Computed values

formula  symmetry  system  theory  volume [Å³/atom]  experimental value
BaSrAgBi  F-43m  -  LC-ωPBE+SOC  34  -
monoclinic Ta6O  #12  -  r²SCAN+SOC  16  -
monoclinic BaSiP2O8  #12  -  PBEsol  12  -
tetragonal Ba2SeH2  #139  -  MACE-MPA-0 (machine-learned potential)  25  -
orthorhombic Cu2SrSi2  #69  -  PBEsol  17  Cu2SrSi2 (I4/mmm): volume = 17.64 Å³/atom (diffraction)
CdAlSiN3  P21  +1.5% biaxial strain in the (100) plane  SevenNet-0 (machine-learned potential)  12  -
monoclinic ordered Mg0.25Zn0.75Se  #6  -  PBEsol+D3(BJ)  23  -
trigonal ZnPb2SSe2  #164  -  PBEsol  24  -